Computed values

Crystal  Symmetry  measured  Theory  Volume [Å³/atom]
Bi$_2$Al$_6$Co$_8$Na  P4/mmm  -  r2SCAN meta-GGA  15
CaZn2MnN16H32Cl8  P2/m  -  r²SCAN+rVV10  10
Al$_7$ScO$_{12}$  R3  -  r2SCAN meta-GGA  9
WTa$_3$Se$_8$  Cm  -  r²SCAN+rVV10  22
Sr$_3$Al$_2$O$_9$B$_2$  P-3m1  -  r2SCAN meta-GGA  11
GaIn$_4$As$_5$  R3m  -  HSEsol  27
MgTa2O6  P42/mnm  volume 11.38 Å³/atom (diffraction)  PBE0  11
CoMn  P4/mmm  -  GGA-PBEsol  10
PtCo$_4$Ge  Amm2  -  r2SCAN meta-GGA  12
La15MoO16Se4S8  Pmm2  -  r²SCANh  20
SnIn$_7$Sc$_7$SrF$_{48}$  P1  -  r²SCAN0  16
Ir$_5$Y  P6/mmm  -  r2SCAN meta-GGA  17